Simulation summary

Compound  Symmetry  System  experimental value  Method  Result
ZrCu4Sn  F-43m  -  -  r2SCAN meta-GGA  average volume per atom 15 Å³ per atom
nickel(III) fluoride  R-3  -  -  r2SCAN meta-GGA  maximum local magnetic moment 1.57 μB; saturation magnetisation μ_0M_s 0.27 T; lowest energy among non-FM spin configurations, referenced to FM 12 meV per magnetic atom
Sc2HfSe4  Cmmm  -  -  r²SCAN+rVV10  calculated energy band gap 0.0 eV
beta-gallium oxide hydroxide  -  -  -  r2SCAN meta-GGA  hot-electron cooling rate −dE/dt from polar LO-phonon emission 15.730 eV/ps; hot-electron polar optical phonon emission time 4.7 fs; hot-electron mass 0.327 m_0; Pekar factor 1/ε∞ − 1/ε_0 for hot-carrier cooling 0.1894
CaMgAsI  P3m1  -  -  HSE06+D3  magnetic moment per atom 0.0 μB per atom
ThGa2B2  I4/mmm  -  -  r2SCAN meta-GGA  magnetic moment per atom 0.0 μB per atom
Lu2ZrH2O4  I4/mmm  -  -  r2SCAN meta-GGA  ΔHf -2.8 eV atom⁻¹
RuOsSi2  Fm-3m  element: Ru  -  PBEsol, harmonic  DFT-PBEsol per-axis ⟨u²⟩^(1/2) of Ru at T = 298 K 0.052 Å
Tl3CuO2  C2/c  temperature: 300  -  Boltzmann equation in PET-MAD, on a structure that the potential relaxed and DFT didn't  average κL at 300 K (MLIP, BTE) 0.49 W/m-K; κph at 300 K along the most thermally conductive direction, from the BTE using a machine learning potential (MLP) 0.66 W/m-K; lattice thermal conductivity along the least conductive direction at 300 K (BTE, machine-learned potential) 0.36 W/m-K; lattice thermal conductivity anisotropy ratio κ_max/κ_min at 300 K (BTE, machine-learned potential) 1.83; directionally averaged lattice thermal conductivity κL of the isotopically pure crystal at 300 K from the phonon BTE with an ML potential 0.49 W/m-K; average phonon linewidth as a percentage of frequency at 300 K from a BTE calculation with a machine learning potential (MLP) 8.0 %
beta-bismuth orthotantalate  -  temperature: 300  -  r2SCAN meta-GGA  largest eigenvalue of κ_lat (r2SCAN, phonon BTE, T = 300 K) 2.51 W/m-K; direction-averaged phonon thermal conductivity of the isotopically pure crystal at 300 K from the Boltzmann transport equation with r2SCAN 2.12 W/m-K; fractional four-phonon contribution to the inverse lifetime of heat-carrying phonons at 300 K from Boltzmann transport theory at the r2SCAN level 11 %; MFP below which phonons contribute 50% of κ_lat at 300 K (r²SCAN, BTE) 9.3 nm
MgSnP2  I-42d  -  -  r2SCAN meta-GGA  static εr 11
YPt2B  P6222  -  -  r2SCAN meta-GGA  minimum over directions of the r2SCAN phonon-limited resistivity ρ at 300 K 42.83 μΩ·cm; r2SCAN electrical resistivity anisotropy ratio (max/min) 2.32; phonon-limited resistivity at 77 K from the Ziman formula (r2SCAN) 12.03 μΩ·cm; phonon-limited (1/ρ)(dρ/dT) at T = 300 K 0.382 % per K; electron transport lifetime τtr at 300 K (Drude model, r2SCAN) 27.1 fs; plasma energy ħω_p (r2SCAN) 1.62 eV
MgNbC2O5  C2/m  -  -  r²SCAN+rVV10  ΔHf -2.0 eV atom⁻¹
HoZn2  Imma  -  -  r2SCAN meta-GGA  ΔHf -0.5 eV atom⁻¹
Na4Mg3Te  P321  -  -  r²SCAN, for the best-conducting or the mean polarisation  lowest plasmon energy for the electric field along the most conductive direction or averaged over directions 3.82 eV
stannite-type copper manganese tin selenide  -  -  density 5.43 g/cm³ (tetragonal, X-ray density)  r2SCAN meta-GGA  mass density 5.40 g/cm³; energy above the convex hull of competing phases 12 meV per atom; cohesive energy Ec 3.54 eV atom⁻¹
PdBr2F  Immm  -  -  r²SCAN, for the best-conducting or the mean polarisation  lowest plasmon energy for the electric field along the most conductive direction or averaged over directions 3.35 eV
CsCu2Cl3  Cmcm  -  CsCu2Cl3 (Cmcm): optical gap 4.33 eV (film, 90 K, optical absorption)  HSE06 hybrid DFT  calculated smallest valence-to-conduction band separation at the same k-point 3.44 eV
Cu2ZnGa  Pmmn  -  -  r2SCAN meta-GGA  ΔHf -0.1 eV atom⁻¹
HgGaBSe4  I-4  gap: G0W0, wavelength: 589, thickness: 500  -  r²SCAN+rVV10 with independent particles and G0W0's gap, where absorption reaches 1 per μm  threshold energy hν for an absorption coefficient of 1 per micron 2.39 eV
La3Ge2Br3  C2/m  -  -  r²SCAN+rVV10  spin polarization of the current (negative for minority spin) 0.0 %; rms electron velocity at the Fermi level 3.52 10⁵ m/s; min. plasma freq. over all directions 0.50 eV; resistivity–MFP product 58.6 10⁻¹⁶ Ω m²; ρλ along the best axis 21.8 10⁻¹⁶ Ω m²; product of bulk resistivity and mean free path along the least favourable axis 603.0 10⁻¹⁶ Ω m²
AlGeSe  R-3m  -  -  HSE06+D3  calculated smallest valence-to-conduction band separation at the same k-point 1.55 eV; mass density 4.23 g/cm³; energy above the convex hull of competing phases 15 meV per atom
SrMgF4  Cmc21  -  -  r2SCAN meta-GGA  k²_max (thickness-shear mode) 34.9 %
rubidium metaarsenite  Pbcm  temperature: 300  -  Boltzmann equation in PET-MAD, on a structure that the potential relaxed and DFT didn't  proportion of lattice thermal conductivity due to interband phonon tunnelling at 300 K (Boltzmann transport, machine-learned interatomic potential) 9 %; 4-phonon scattering normalised by total scattering for heat-transporting modes at 300 K (phonon Boltzmann equation, MLFF) 19 %; phonon mean-free-path at a normalised accumulated thermal conductivity of 0.5 at 300 K (Peierls–Boltzmann equation, ML interatomic potential) 9.6 nm